Calculated properties

When trigonal In2Sc2N3 (P3m1) is calculated with DFT-r2SCAN, the density is 5.19 g/cm³, the energy above competing phases is 55 meV/atom, the cohesive energy is 5.11 eV/atom and the states at Fermi level is 0.13 per eV per atom.
When tetragonal AgPd9Ni2Te2 (P4/mmm) is calculated with DFT-r2SCAN, the energy of formation is -0.13 eV/atom.
When monoclinic ZnAu6Mn (C2/m) is calculated with DFT-r2SCAN, the volume is 16.8 Å³/atom.
We ran DFT-r2SCAN on Nb3Mo2C (C2/m) and found that its density is 8.81 g/cm³, its energy above competing phases is 44 meV/atom, its cohesive energy is 6.67 eV/atom and its states at Fermi level is 0.49 per eV per atom.
We ran AFQMC on cohesion (with the RPA's size correction) on Ba2CaMoO6 (Fm-3m) and found that its cohesive energy by AFQMC is 5.79 eV per atom and its share of the cohesive energy that comes from correlation is 45 %.
We ran r2SCAN+rVV10 on triclinic Pr2B4O8ICl(001) surface (P-1) and found that its surface energy is 0.16 J/m2.
When orthorhombic Li2B3O2N2F (Cmc2_1) is calculated with DFT-r2SCAN, the net moment is 0.00 μB/atom.
When monoclinic WZn2O5 (C2/c) is calculated with DFT-r2SCAN, the volume is 12.1 Å³/atom.
We ran DFT-PBEsol on hexagonal OsTm2Te (P6_3/mmc) and found that its shear modulus is 34.1 GPa and its Young's modulus is 90 GPa.
We ran DFT-r2SCAN on TiTaC (P3m1) and found that its energy of formation is -0.69 eV/atom.
When cubic NbAgF6 (Fm-3m) is calculated with DFT-r2SCAN, the bulk modulus is 31 GPa.
When AgScS2 (P3m1) is calculated with DFT-HSE06, the calculated least direct gap is 3.08 eV and the calculated band gap with spin-orbit coupling is 2.54 eV.
When orthorhombic PtBa2SiO6 (P2_12_12_1) is calculated with DFT-r2SCAN, the volume is 15.0 Å³/atom.
We ran a study of an altermagnet's splitting in HSE06 (with r2SCAN+rVV10's k-mesh correction) on monoclinic TaAg2XeF11 (C2/c) (remark: from a coarse k-mesh) and found that its mean altermagnetic splitting in HSE06 is 0.179 eV.
When monoclinic CdCu2GeTeSe3 (Cm) is calculated with HSE06 with spin-orbit coupling, the calculated band gap is 0.67 eV.
When LaAu2InO4 (P-1) is calculated with DFT-r2SCAN, the volume is 15.5 Å³/atom.
When monoclinic Cu2TiO6Se (C2/m) is calculated with r2SCAN+rVV10, the energy of formation is -1.55 eV/atom.
When triclinic BeB2O4 (P-1) is calculated with DFT-r2SCAN, the net moment is 0.00 μB/atom.
When rhombohedral Mo3C2 (R-3c) is calculated with isotropic Eliashberg theory in r2SCAN, the superconducting temperature by isotropic Eliashberg theory in r2SCAN is 25.3 K. In the lab, Mo3C2 (complex hexagonal, P63/mmc) shows a superconducting temperature of 8 K (transition midpoint).
We ran DFT-r2SCAN on rhombohedral CoFe3Hf2 (R-3m) and found that its density is 11.26 g/cm³, its energy above competing phases is 23 meV/atom, its cohesive energy is 5.50 eV/atom and its states at Fermi level is 0.53 per eV per atom.
When ZnPt3O4 (Cmmm) is calculated with DFT-HSE06, the calculated band gap is 0.61 eV.
When monoclinic AlAgO2 (P2/m) is calculated with DFT-r2SCAN, the net moment is 0.00 μB/atom.
We ran DFT-HSE06 on CuFeO2 (P41212) and found that its volume is 13.7 Å³/atom. In experiments on CuFeO2 (R-3m), the volume is 11.41 Å³/atom (diffraction).
We ran DFT-r2SCAN on tetragonal Co11Cr4H15 (I4/m) and found that its density is 7.30 g/cm³, its energy above competing phases is 96 meV/atom, its cohesive energy is 3.27 eV/atom and its states at Fermi level is 0.43 per eV per atom.
When tetragonal SnCs4Te4(001) surface (I-42m) is calculated with r2SCAN+rVV10, the ionization energy is 3.99 eV.
When cubic Co2FeMn (Fm-3m) is calculated with DFT-r2SCAN, the net moment is 2.27 μB/atom.
We ran r2SCAN+U on cubic AlCu4LiO8 (F-43m) and found that its shear modulus is 76 GPa and its Young's modulus is 198 GPa.
We ran r2SCAN+U on triclinic Ti14MgO25 (P1) (remark: the magnetic order is undecided) and found that its largest atomic moment is 0.66 μB and its magnetisation is 0.00 T.
We ran r2SCAN+U on rhombohedral Mo2AlFe5O12 (R3) and found that its largest atomic moment is 3.92 μB, its magnetisation is 0.00 T and its lead of parallel spins over the best other order is -236.1 meV per magnetic atom.
We ran r2SCAN+rVV10 on monoclinic CrSiTeO7 (P2_1) and found that its calculated band gap is 0.76 eV.
When monoclinic TiZnN2 (Cm) is calculated with DFT-r2SCAN, the energy of formation is -1.02 eV/atom.
When orthorhombic TiAl2InO6 (Pbcn) is calculated with r2SCAN+U, the energy of formation is -2.93 eV/atom.